Calculated properties

| Crystal | Space group | System | Theory | Remark | Result | observed |
|---|---|---|---|---|---|---|
| PbSnSSe | P-6m2, no. 187 | - | HSE06 | - | calculated minimum vertical band gap 1.107 eV | - |
| tantalum nitride (TaN) | P63/mmc, no. 194 | - | optB88-vdW | - | lowest ω_opt(Γ) (< 0 if imaginary) 142.5 cm-1 | - |
| Pt3Au5 | P4mm | - | PET-OMat-S (machine-learned potential) | - | atomic volume 17.0 Å3/atom | - |
| Pb2HfTiO6 | Imm2 | - | PBEsol | - | atomic volume 13.1 Å3/atom | - |
| SnSiO4 | I-4m2 | - | PBE | - | ΔH_f -1.78 eV/atom | - |
| GaAl2 | P-3m1 | -1.2% biaxial strain in the (0001) plane | r²SCAN | - | D(E) averaged from about 0.2 eV below to about 0.2 eV above E_F 0.358 states/eV per atom; Fermi velocity averaged over the Fermi surface 14.02 10⁵ m/s; total energy per atom referenced to zero strain 3.304 meV atom⁻¹ | - |
| full-Heusler MnPd2Ge | - | +3% biaxial strain in the (001) plane | CHGNet 0.3.0 (machine-learned potential) | - | total energy per atom referenced to zero strain -4.430 meV atom⁻¹; mean in-plane normal stress in the tension-positive convention -0.590 GPa | - |
| Ge2ZrTiO6 | I4mm, no. 107 | - | MACE-MPA-0 (machine-learned potential) | - | lowest ω_opt(Γ) (< 0 if imaginary) -161.5 cm-1 | - |
| wurtzite AlSb | P63mc, no. 186 | - | PBE | doubtful | static relative permittivity 13.1 | AlSb (F-43m): static permittivity = 12.04 |
| L10 PdFe | P4/mmm, no. 123 | - | CHGNet 0.3.0 (machine-learned potential) | doubtful: it relaxed to a cell whose proportions differ from the given one's by over 8% | atomic volume 13.9 Å3/atom | - |
| SnGeSe2 | Pmc21, no. 26 | +0.5% biaxial strain in the (001) plane | rev-vdW-DF2 | - | longest Sn bond length in the first coordination shell 2.836 Å; ε_zz (z normal to the (001) plane) -0.203 % | - |
| niobium telluride (NbTe2) | - | ultrathin sheet | PBE | - | mean NN distance 2.817 Å; height difference Δz between the highest and lowest atoms 3.687 Å; a-axis lattice constant 3.690 Å; ⟨d⟩ from the Nb site to its 6 NNs 2.817 Å | - |